| Formula | Space group | Case | expt. | Theory | Result |
|---|---|---|---|---|---|
| InCl | Cmcm | - | - | r2SCAN+rVV10 | elastic stiffness constant C11 24.4 GPa; elastic stiffness constant C12 14.0 GPa; elastic stiffness constant C13 22.0 GPa; elastic stiffness constant C22 29.6 GPa; elastic stiffness constant C23 15.2 GPa; elastic stiffness constant C33 33.8 GPa |
| MnPtCuGa | F4̄3m | - | - | DFT (r2SCAN) | atomic volume 14.0 Å³/atom |
| ZnGeAs₂ | R3m | - | ZnGeAs2 (I-42d): volume 22.40 Å³/atom (diffraction) | DFT (r2SCAN) | atomic volume 22.8 Å³/atom |
| MgTiN2 | Pnma | - | - | hybrid DFT (HSE06) | theoretical electronic band gap 1.65 eV |
| ZnCrSnSe₄ | Imma | - | - | DFT (r2SCAN) | magnetization 0.21 T; spin polarization at E_F 36 % |
| Sb₃Te₂Se₂ | C2/m | - | - | r2SCAN+rVV10 | mean imaginary part of the interband dielectric function from 800 to 2500 nm 18 |
| ReIr₂ | Cmcm | - | - | DFT (r2SCAN) | reflectance dip wavelength 560 nm; reflectance at the dip 60 % |
| YRuAl₃ | Pm3̄m | - | - | DFT (r2SCAN) | optical absorption per unit volume of a small spherical particle in water between 400 and 700 nm 15 μm²/μm³; optical absorption per unit volume of a small spherical particle in water between 700 and 1350 nm 5.2 μm²/μm³ |
| Eu | Cmme | - | - | DFT (r2SCAN) | unscreened intraband plasma energy 1.61 eV; lowest of the three principal unscreened plasma energies 0.95 eV; lowest plasmon frequency 8.85 eV; plasmonic quality factor −ε_1/ε_2 at 633 nm 0.39; solar absorptivity of the opaque material 45 %; VLT (10 nm film) 38 % |
| VRu2Ir | P1 | - | - | DFT (r2SCAN) | V 3d PDOS at E_F (states/eV/V atom) 0.84; Ru 4d PDOS at E_F (states/eV/Ru atom) 0.67; Ir 5d PDOS at E_F (states/eV/Ir atom) 0.43 |
| SmCuSi | P63/mmc | - | - | DFT (r2SCAN) | minimum Cu–Si interatomic distance 2.39 Å; minimum Sm–Cu interatomic distance 3.10 Å |
| Tl₃Pm₂AcTe₆ | C2/m | - | - | r2SCAN+rVV10 | electron effective mass m_n* (density of states) 1.6 mₑ; CB effective density of states at 300 K 4.9e+19 cm^-3; E_CB2 − E_CB1 0.14 eV; effective hole mass 0.25 mₑ; valence-band density-of-states effective mass 0.24 mₑ; N_v at 300 K 2.9e+18 cm^-3 |
| Ta₆CrAl | Pm3̄ | - | - | DFT (r2SCAN) | enthalpy of formation -0.07 eV atom⁻¹ |
| PaInPb₂ | P4/mmm | - | - | DFT (r2SCAN) | theoretical electronic band gap 0.00 eV |
| Ba₂AuSn₃ | Fmmm | - | - | DFT (r2SCAN) | atomic volume 33.8 Å³/atom |
| Zr₄SnC₂ | Cmcm | - | - | DFT (r2SCAN) | ε_2^inter(3 eV) 14; ε_2^inter(5 eV) 8.3 |
| K₂CoBr₂Cl₄ | C2/m | - | - | r2SCAN+U+rVV10 | average Bader volume per K atom 20.8 Å^3; average Bader volume per Co atom 9.0 Å^3; average Bader volume per Br atom 32.2 Å^3; average Bader volume per Cl atom 28.2 Å^3 |
| Sc2ZrNi4Ge2Si2 | Immm | - | - | DFT (r2SCAN) | Sc 3d PDOS at E_F (states/eV/Sc atom) 0.49; Zr 4d PDOS at E_F (states/eV/Zr atom) 0.85; Ni 3d PDOS at E_F (states/eV/Ni atom) 0.53; Ge 4s PDOS at E_F (states/eV/Ge atom) 0.014; Ge 4p PDOS at E_F (states/eV/Ge atom) 0.18; Si 3p PDOS at E_F (states/eV/Si atom) 0.31 |
| Ca2AgSbSe4 | P2/m | - | - | r2SCAN+rVV10 | average Bader volume per Ag atom 20.1 Å^3; average Bader volume per Ca atom 13.8 Å^3; average Bader volume per Sb atom 21.7 Å^3; average Bader volume per Se atom 32.4 Å^3 |
| K₂PbMnBr₆ | R3̄ | - | - | r2SCAN+U+rVV10 | formation energy relative to the convex hull 45 meV atom⁻¹; ρ 4.12 g/cm3; formation enthalpy with spin-orbit coupling -1.432 eV atom⁻¹ |
| Na6Hf2O7 | P-1 | - | - | DFT (r2SCAN) | elastic stiffness constant C45 3.4 GPa; elastic stiffness constant C46 -9.0 GPa; elastic stiffness constant C56 2.1 GPa |
| AgMnO₃ | P1̄ | - | - | r2SCAN+U | minimum Mn–O interatomic distance 1.87 Å; minimum Ag–O interatomic distance 2.10 Å |
| VCo₂Pd | R3̄m | - | - | DFT (r2SCAN) | enthalpy of formation -0.07 eV atom⁻¹ |
| MnRuAs | P6̄2m | - | - | DFT (r2SCAN) | elastic stiffness constant C11 286 GPa; elastic stiffness constant C12 136 GPa; elastic stiffness constant C13 116 GPa; elastic stiffness constant C33 248 GPa; elastic stiffness constant C44 73.0 GPa |
| Cs₃Pb₄Cl₁₂ | Im3̄ | - | - | r2SCAN+rVV10 | bare plasma frequency ω_pl 1.80 eV; RMS Fermi velocity 5.06 ×10⁵ m/s; ρ·λ 81.4 ×10⁻¹⁶ Ω m² |
| C₂₆H₃₀O₁₀ | P1̄ | - | - | r2SCAN+rVV10 | average QTAIM charge of C 0.38 e; average QTAIM charge of H 0.06 e; average QTAIM charge of O -1.17 e |
| Li₂SnF₆ | P3̄1m | Sn-119 Moessbauer spectrometry | - | DFT (r2SCAN) | isomer shift (IS) at the Sn site relative to CaSnO₃ or SnO₂ -0.34 mm/s; quadrupole splitting (QS) at the Sn site 0.11 mm/s; EFG V_zz (Sn) -1.32 ×10²¹ V/m²; EFG asymmetry (Sn) 0.00 |
| PaNiRh₂ | P4/mmm | - | - | DFT (r2SCAN) | occupation n_6d per Pa atom 3.3; protactinium 6d band centre (filled states only, Fermi level at zero) -3.43 eV; occupation n_5f per Pa atom 1.7; protactinium 5f band centre (filled states only, Fermi level at zero) -2.19 eV; occupation n_3d per Ni atom 8.8; nickel 3d band centre (filled states only, Fermi level at zero) -1.69 eV |
| In₃CrZr₃S₈ | P2₁/m | - | - | DFT (r2SCAN) | In 5s PDOS at E_F (states/eV/In atom) 0.046; In 5p PDOS at E_F (states/eV/In atom) 0.54; Cr 3d PDOS at E_F (states/eV/Cr atom) 0.82; Zr 4d PDOS at E_F (states/eV/Zr atom) 0.95; S 3p PDOS at E_F (states/eV/S atom) 0.10 |
| Y₃BiSe₆ | Cmc2₁ | - | - | r2SCAN+rVV10 | EFG V_zz (Bi) -7.59 ×10²¹ V/m²; EFG asymmetry (Bi) 0.36; abs(C_Q) for Bi 77.5 MHz; highest NQR transition frequency for Bi 12.8 MHz |
| LaTe2 | Pma2 | - | - | r2SCAN+rVV10 | occupation n_5d per La atom 1.9; occupation n_4f per La atom 0.2; lanthanum 4f band centre (filled states only, Fermi level at zero) -2.09 eV; occupation n_5s per Te atom 1.7; tellurium 5s band centre (filled states only, Fermi level at zero) -11.39 eV; occupation n_5p per Te atom 4.3 |
| Ba3(SeO3)2Br2 | C2/c | - | - | DFT (r2SCAN) | hole effective mass along c 2.8 mₑ; hole effective mass perpendicular to the bc plane 42 mₑ |